Simulation summary

According to MACE-MPA-0 (machine-learned potential), TiO3 in P63/mmc has an average volume per atom of 13.9 A^3/atom. At the vdW-DF-cx level, NbIr in P4/mmm shows an average volume per atom of 15.8 A^3/atom. When NbIr (P4/mmm) is measured, the volume is 15.67 Å³/atom (diffraction). At the r2SCAN level, Pb4GeCSn2 in R3m shows an average volume per atom of 32.3 A^3/atom. According to r²SCAN+D3(BJ), Cs3Rb3Cl2Br4 in C2 has an average volume per atom of 42.1 A^3/atom. According to LDA, In4N3As in Pmm2 has an average volume per atom of 17.6 A^3/atom. At the PBEsol level, K2NaTa3O9 in P-3m1 shows an average volume per atom of 12.5 A^3/atom. According to HSE06, Zr6CuAg in Pm-3 has an average volume per atom of 20.8 A^3/atom. At the rSCAN level, LaAlSeS in Pm (+0.8% biaxial strain parallel to (001)) shows an average volume per atom of 24.0 A^3/atom. According to PBEsol, GaAl7N4P4 in R3m has an average volume per atom of 15.0 A^3/atom. According to HSE06, HfAuGa in P-6m2 (remark: doubtful: it relaxed to a cell whose proportions differ from the given one's by over 8%) has an average volume per atom of 18.2 A^3/atom. At the HSE06 level, Nb6RhPt in Pm-3 shows an average volume per atom of 16.9 A^3/atom. According to MACE-MPA-0 (machine-learned potential), V10CoNi in C2/m has an average volume per atom of 12.9 A^3/atom. At the MACE-MPA-0 (machine-learned potential) level, CaRuCuSi2 in I-4m2 shows an average volume per atom of 16.6 A^3/atom. At the r²SCAN+D4 level, In3Ga5P2As6 in R3m (external pressure of 1 GPa) shows an average volume per atom of 23.6 A^3/atom. According to WC, Ti2N in P-3m1 has an average volume per atom of 12.1 A^3/atom. Experiment gives Ti2N (I41/amd) a volume of 12.58 Å³/atom (diffraction). At the r²SCAN+SOC level, La2ZrN3 in P-3m1 shows an average volume per atom of 15.8 A^3/atom. According to SOGGA, yttrium sesquiselenide in R-3c has an average volume per atom of 27.7 A^3/atom. According to LDA, PdNiSi4 in R-3m has an average volume per atom of 14.2 A^3/atom. At the PET-OMAD-S+D3(BJ) (machine-learned potential) level, Cu2SnCl6 in R3 (+3% biaxial strain parallel to (0001)) shows an average volume per atom of 22.4 A^3/atom. According to PBEsol, CuIn2SnBi in P3m1 has an average volume per atom of 25.0 A^3/atom. According to r2SCAN, Cd2HgSnS4 in Pmm2 has an average volume per atom of 27.5 A^3/atom. According to PBEsol, NaLiIn2Te4 in I-4 has an average volume per atom of 35.2 A^3/atom. According to r²SCAN+D3(BJ), ZrPdZn2 in Imm2 has an average volume per atom of 15.8 A^3/atom. At the CHGNet 0.3.0 (machine-learned potential) level, AlB2 in P6/mmm shows an average volume per atom of 8.5 A^3/atom. At the SCAN+rVV10 level, Sr2Ru4GaGeAs2 in Amm2 shows an average volume per atom of 18.9 A^3/atom. At the PBEsol+D3(BJ) level, 4H-carborundum (-2.4% biaxial strain parallel to (0001)) shows an average volume per atom of 9.8 A^3/atom. In the lab, unstrained SiC (R3m) shows a volume of 10.35 Å³/atom (diffraction). According to r2SCAN, Mg2LaInSi in I4mm has an average volume per atom of 24.0 A^3/atom. At the r2SCAN level, CsZnSbBrCl5 in P1 shows an average volume per atom of 34.4 A^3/atom. According to PET-MAD-S 1.6 (machine-learned potential), Pb3Si4Ge in Pm has an average volume per atom of 27.5 A^3/atom. According to PET-OMat-S (machine-learned potential), K2HgTe in Fm-3m has an average volume per atom of 37.1 A^3/atom. According to PBEsol, BaLaGa2Ge2 in P-3m1 has an average volume per atom of 24.8 A^3/atom. At the PBEsol level, GaAl4Sb2As3 in R3m shows an average volume per atom of 25.3 A^3/atom.